First-principles data

| crystal | space group | system | functional | remark | result | measured |
|---|---|---|---|---|---|---|
| MgNa2SnSe4 | I-4 | - | PET-MAD-S 1.6 (machine-learned potential) | without LO-TO splitting | highest Γ-point phonon frequency 295 cm-1 | - |
| triclinic N4S3SeSr10 | P1 | biaxial ε∥ = -1%, (010) plane | DFT-HSE06 | - | average volume per atom 25.0 Å³/atom | - |
| orthorhombic CO2 | Pbcn | pressure: 1.5 GPa | DFT (LDA) | without LO-TO splitting | highest Γ-point phonon frequency 2427 cm-1 | CO2 (alpha-CO2 (cubic), Pa-3): highest zone-centre phonon = 2344 cm⁻¹ (film, 65 K, infrared transmission spectroscopy) |
| Ba2BiH | P4/nmm | - | DFT-PBEsol | without LO-TO splitting | highest Γ-point phonon frequency 798 cm-1 | - |
| rhombohedral Al2C3V5 | R-3m | - | HISS | - | calculated band gap Eg 0.00 eV | - |
| Ga2TaPO8 | Cmmm | at 6 GPa | DFT-PBEsol | - | average volume per atom 9.5 Å³/atom | - |
| trigonal Cl6CrCuRb2 | P-3m1 | parallel spin alignment | DFT-PBEsol | - | magnetic moment 0.30 μ_B/atom | - |
| Ni5Ag3In4 | P3m1 | +4.5% uniaxial strain along [11-20], other dimensions held | MACE-MPA-0 (machine-learned potential) | - | strain energy 15.30 meV atom⁻¹; σ (uniaxial, tension positive) 6.379 GPa | - |
| orthorhombic CaOPdS2 | Cmcm | - | DFT-r2SCAN | - | enthalpy of formation -1.05 eV/atom | - |
| Nb4AlGeC2 | P-6m2 | - | DFT-PBEsol | - | average volume per atom 14.2 Å³/atom | - |
| tetragonal BCuHgS4Zn | I-4 | - | DFT-PBEsol | - | calculated Eg^dir 0.752 eV | - |
| K2ZrI4Br2 | I4/m | - | DFT-HSE06 | - | average volume per atom 41.6 Å³/atom | - |
| Sn2SSe | P4/mmm | on the lattice of Pb2SSe | rSCAN | - | calculated band gap Eg 0.00 eV | - |
| rhombohedral O6V3Zr | R-3 | - | MACE-MPA-0 (machine-learned potential) | - | lowest zone-centre optic mode frequency (negative when imaginary) 99.95 cm-1 | - |
| rhombohedral CaO3P | R-3 | - | HSE06+BSE | - | optical reflectivity at a wavelength of 589 nm 17.43 %; index of refraction at 589 nm 2.434 | - |
| tetragonal CoGa5Lu | P4/mmm | - | LAK | - | density of electronic states g(E) within roughly 0.2 eV on either side of the Fermi level 0.246 states/eV per atom | - |